First-principles data

PET-MAD-S 1.6 (machine-learned potential) run on LaRu2SiAs [I4mm], at 4 GPa (remark: without LO-TO splitting) finished: highest zone-center phonon frequency = 340 cm-1
r²SCAN run on Ti2Ba3S6 [I4/mmm], biaxial ε∥ = +1%, (001) plane (remark: doubtful; without LO-TO splitting) finished: highest zone-center phonon frequency = 383 cm-1
vdW-DF3-opt1 run on GeF4 [I-43m], under an applied pressure of 2 GPa (remark: without LO-TO splitting) finished: highest zone-center phonon frequency = 728 cm-1
BLYP run on AgCa2 [I4/mmm] (remark: without LO-TO splitting) finished: highest zone-center phonon frequency = 163 cm-1
PBEsol run on Ti2Ge [P63/mmc] (remark: without LO-TO splitting) finished: highest zone-center phonon frequency = 314 cm-1
PBEsol run on ilmenite-type TiMgO3, biaxial ε∥ = +1%, (11-20) plane (remark: without LO-TO splitting) finished: highest zone-center phonon frequency = 695 cm-1; vs lab value: unstrained TiMgO3 (R-3): highest zone-centre phonon = 714 cm⁻¹ (powder, 293 K, Raman spectroscopy)
MACE-MPA-0 (machine-learned potential) run on NiAs-type SnIr, biaxial ε∥ = +1%, (11-20) plane (remark: without LO-TO splitting) finished: highest zone-center phonon frequency = 157 cm-1
HSE06 run on AlCoIrZr [F-43m] (remark: without LO-TO splitting) finished: highest zone-center phonon frequency = 279 cm-1
SevenNet-0 (machine-learned potential) run on Ga3Ni2Co [P4/mmm], under an applied pressure of 4 GPa (remark: without LO-TO splitting) finished: highest zone-center phonon frequency = 234 cm-1
EAM (force field) run on Al2Ta3 [P4/mbm] (remark: without LO-TO splitting) finished: highest zone-center phonon frequency = 386 cm-1
PBEsol run on FrBrCl [C2/m], under an applied pressure of 4 GPa (remark: without LO-TO splitting) finished: highest zone-center phonon frequency = 269 cm-1
WC run on NiO [P42/mmc] (remark: without LO-TO splitting) finished: highest zone-center phonon frequency = 669 cm-1; vs lab value: NiO (R-3m): highest zone-centre phonon = 398.6 cm⁻¹ (295 K, infrared reflectivity)
PET-OMAD-S (machine-learned potential) run on HfCdO3 [R-3] (remark: without LO-TO splitting) finished: highest zone-center phonon frequency = 635 cm-1
HSE06 run on TiIrRhCd [I-4m2], on the lattice of TiIrRhIn (remark: without LO-TO splitting) finished: highest zone-center phonon frequency = 230 cm-1
PBEsol run on IrCoV2La [Cmcm] (remark: without LO-TO splitting) finished: highest zone-center phonon frequency = 334 cm-1
r²SCAN run on Ir3Fe [I4/mmm] (remark: without LO-TO splitting) finished: highest zone-center phonon frequency = 214 cm-1
PBEsol run on Hf3Ti2In [Cmmm], at 6 GPa (remark: without LO-TO splitting) finished: highest zone-center phonon frequency = 228 cm-1
r²SCAN run on EuAg2Si2 [I4/mmm] (remark: without LO-TO splitting) finished: highest zone-center phonon frequency = 439 cm-1
r²SCAN run on VP2 [C2/m], ε_[001] = +0.8%, uniaxial (remark: without LO-TO splitting) finished: highest zone-center phonon frequency = 443 cm-1
r²SCAN run on LaC2 [I4/mmm], constrained to the EuC2 lattice (remark: without LO-TO splitting) finished: highest zone-center phonon frequency = 1698 cm-1
GFN1-xTB (tight binding) run on Al4InAs2P3 [R3m] (remark: without LO-TO splitting) finished: highest zone-center phonon frequency = 428 cm-1
r²SCAN run on GaMo2C MAX phase [P63/mmc], ε_[1-100] = +2%, uniaxial (remark: without LO-TO splitting) finished: highest zone-center phonon frequency = 599 cm-1
GAM run on monoclinic NiP2 [C2/c], +1.5% biaxial strain in the (010) plane (remark: without LO-TO splitting) finished: highest zone-center phonon frequency = 471 cm-1
optB88-vdW run on ordered Hg0.25Mg0.75O [P-4m2] (remark: without LO-TO splitting) finished: highest zone-center phonon frequency = 598 cm-1